Bi2Mg4O9 (P-3c1) by HSE06 => calculated band gap 3.03 eV
O25 P6 Sr10 (P3) by HSE06 => calculated band gap 4.28 eV
In17AlMo3O36 (P1) by HSE06 => calculated band gap 3.72 eV
Ag1 Ga1 S4 Zn2 (I-4) by G0W0 with spin-orbit coupling => calculated band gap 2.60 eV
Al1 Rh48 W23 (Pm), spin polarization neglected by r²SCAN => calculated band gap 0.00 eV
Ag1 Ga1 Se5 Zn3 (P1) by DD-r2SCANH with spin-orbit coupling => calculated band gap 2.20 eV
Mg1 Se4 Sm2 (Fd-3m) by HSE06 (remark: 4f levels left out) => calculated band gap 1.93 eV
Ag8Cd3Ge4TaTe12Se4 (Cm) by r2SCAN+rVV10 => calculated band gap 0.00 eV
Pb1 Pd7 Sb16 Sm8 (I-4m2) by r²SCAN (remark: 4f levels left out) => calculated band gap 0.00 eV
K3 S3 Sb1 Se1 (Cmc2_1) by HSE06 => calculated band gap 3.00 eV
Ga5 Mn2 Ti1 (I4/mmm) by r²SCAN => calculated band gap 0.00 eV
Cd2 Hg2 Mg1 Se5 (I-4m2) by G0W0 with spin-orbit coupling => calculated band gap 0.98 eV
Mn7V5O16 (P-1) by r2SCAN+U => calculated band gap 0.39 eV
Cd1 Ga2 N4 Sn1 (I-42m) by G0W0 with spin-orbit coupling => calculated band gap 1.34 eV
Hg1 N3 (P2_1/c) by HSE06 => calculated band gap 3.13 eV
Al2 Ga1 P3 (Cc) by an optimally tuned hybrid with spin-orbit coupling => calculated band gap 2.49 eV
Ac2O3 (P-3m1) by HSE06 => calculated band gap 4.94 eV
K2 Np1 O4 (I4/mmm) by HSE06 => calculated band gap 3.59 eV
Mg3 O8 Ta2 (C2/c) by r²SCAN => calculated band gap 5.11 eV
I1 O6 Rb1 Sn1 (P6_322) by HSE06 => calculated band gap 4.29 eV
Sr3Sc2O6 (R-3c) by HSE06 => calculated band gap 5.21 eV
O6 Sb1 Sc1 Zn2 (R3) by HSE06 => calculated band gap 4.49 eV
La2 O5 Zr1 (C2/c) by HSE06 => calculated band gap 4.77 eV
Ba2 O6 Te1 Zn1 (C2/m) by HSE06 => calculated band gap 3.95 eV; vs lab value: Ba2 O6 Te1 Zn1 (12-layer polytype, R-3m): band gap 3.52 eV (powder, UV-visible absorption)